Calculated properties

Formula; Symmetry; Case; experimental value; Functional; Remark; Top optical phonon [cm⁻¹]
Re4S4Te3Se; R3m; -; -; r2SCAN; without LO-TO splitting; 458
Pb7Ge9; P3m1; -; -; HSE06; without LO-TO splitting; 249
ThTeF₂; Pmmn; -2.4% uniaxial strain along [001], other dimensions held; -; PET-OMat-S (machine-learned potential); without LO-TO splitting; 373
MgCdZn2Te4; P3m1; -; -; PET-OMat-S+D3(BJ) (machine-learned potential); without LO-TO splitting; 282
cubic LaOF; F4̄3m; -; -; PET-OMat-S (machine-learned potential); without LO-TO splitting; 344
inverse perovskite Sc₃InN; -; -3.6% uniaxial strain along [110]; -; r2SCAN; without LO-TO splitting; 517
Sr₂MgLi intermetallic; P4mm; -; -; PET-OMAD-S (machine-learned potential); without LO-TO splitting; 251
cesium silver chloride (Cs₃Ag₂Cl); P4/mmm; -; -; r2SCAN; without LO-TO splitting; 110
Ti₂SiC; P4/mmm; -; -; r2SCAN; without LO-TO splitting; 541
MgHg₃S₃Te; Pmn2₁; on the lattice of CdHg3S3Te; -; PET-OMat-S+D3(BJ) (machine-learned potential); without LO-TO splitting; 330
GaAl3AsSb3; P3m1; -; -; r2SCAN; without LO-TO splitting; 355
YAl₂ intermetallic; P6/mmm; -; -; LDA; without LO-TO splitting; 372
MgY2HfO6; R-3; -; -; MACE-MPA-0 (machine-learned potential); without LO-TO splitting; 654
CrCu₄In intermetallic; F4̄3m; -; -; PET-OMat-S (machine-learned potential); without LO-TO splitting; 323
GaBNAs; P6̄m2; at 1 GPa; -; rev-vdW-DF2; without LO-TO splitting; 914
NaLiCdTiO₄; I4̄; +3% biaxial strain in the (001) plane, other dimensions held; -; PBEsol; without LO-TO splitting; 705
Ir₃Cu intermetallic; Pmmm; -; -; PET-OMAD-S (machine-learned potential); without LO-TO splitting; 222
sodium zinc arsenide (Na₄ZnAs₂); R3̄m; -2.4% biaxial strain in the (0001) plane; -; PET-MAD-S 1.6 (machine-learned potential); without LO-TO splitting; 340
lithium magnesium gallium oxide (LiMgGaO₃); Imm2; -; -; PET-OMat-S (machine-learned potential); without LO-TO splitting; 558
V₈Pd intermetallic; I4/mmm; at 4.5 GPa; -; PBEsol; without LO-TO splitting; 342
Zr₃CuZn₂ intermetallic; P4/mmm; -; -; PBEsol; without LO-TO splitting; 194
Y₂PdAg intermetallic; P4/mmm; -; -; PBEsol; without LO-TO splitting; 174
3R-MoS₂; -; -; MoS2 (P63/mmc): highest zone-centre phonon 470 cm⁻¹ (300 K, infrared reflectivity); r²SCAN+rVV10; without LO-TO splitting; 469
Ga4BiAs3; P-43m; -; -; PBEsol; without LO-TO splitting; 241